Calculated properties

We ran PET-OMat-S (machine-learned potential) on Al₂PtSr (space group R3m) and found that its K0 is 61 GPa. When ZnP2 (space group I4122) is calculated with DFT (PBEsol), the K0 is 67 GPa. In experiments on ZnP2 (P43212), the bulk modulus is 63.6 GPa (by ultrasound, on a single crystal). When Zn₃Ag₂Ni (space group P4/mmm) is calculated with SevenNet-0 (machine-learned potential), the K0 is 101 GPa. We ran HSE06 hybrid DFT on Ta2HfSiC4 (space group P3m1) and found that its K0 is 205 GPa. When Ag₂MgSrBa₂ (space group I4/mmm) is calculated with DFT (PBEsol), the K0 is 25 GPa. We ran DFT (PBEsol) on SrMg₂SbBi (space group P3m1) and found that its K0 is 39 GPa. When Ag2MgHgF6 (space group R-3) is calculated with PET-MAD-S 1.6 (machine-learned potential), the K0 is 70 GPa. We ran DFT (PBEsol) on Ca2PdPtH8 (space group C2/m) and found that its K0 is 48 GPa. We ran DFT (PBEsol) on In₂B₂PSb₃ (space group P3m1) and found that its K0 is 66 GPa. When ordered CuAl₀.₅In₀.₅Se₂ (space group I4̄) is calculated with DFT (PBEsol), the K0 is 67 GPa. When PtCu3 (space group Pmmm) is calculated with PET-OMAD-S (machine-learned potential), the K0 is 175 GPa. We ran DFT (PBEsol) on ZrO₂ (space group P4₂/nmc) and found that its K0 is 191 GPa. Measurements on ZrO2 (phase not stated) find a bulk modulus of 212 GPa. When Na2TiCrSe4 (space group P2/m) is calculated with MACE-MPA-0 (machine-learned potential), the K0 is 44 GPa. When CsScSe2 (space group R3m) is calculated with PET-OMat-S (machine-learned potential), the K0 is 37 GPa. We ran PET-OMAD-S (machine-learned potential) on GaLaSe₂ (space group P2₁) and found that its K0 is 51 GPa. We ran DFT (PBEsol) on MgIn2Cl4 (space group C2/m) and found that its K0 is 12 GPa. When ordered CuBTe₁.₅S₀.₅ (space group C2) is calculated with PET-OMat-S (machine-learned potential), the K0 is 77 GPa. We ran PET-MAD-S 1.6 (machine-learned potential) on K2MgGeSe2S2 (space group C2) and found that its K0 is 26 GPa. We ran PET-OMat-S (machine-learned potential) on Mg2HgZnTe2Se2 (space group Pmm2) and found that its K0 is 40 GPa. We ran PET-OMAD-S (machine-learned potential) on Nb₂MgB₆ (space group P6/mmm) and found that its K0 is 221 GPa. We ran DFT (PBEsol) on Sr₂BaSb₂ (space group P3̄m1) (remark: doubtful: it relaxed to a cell whose proportions differ from the given one's by over 8%) and found that its K0 is 29 GPa. When SnMnF₆ (space group Fm3̄m) is calculated with PET-OMat-S (machine-learned potential) (remark: not the ground state), the K0 is 68 GPa. When PtTa (space group P4/nmm) is calculated with HSE06 hybrid DFT, the K0 is 255 GPa. When Rb₂TeO₄ (space group I4/mmm) is calculated with DFT (PBEsol), the K0 is 60 GPa.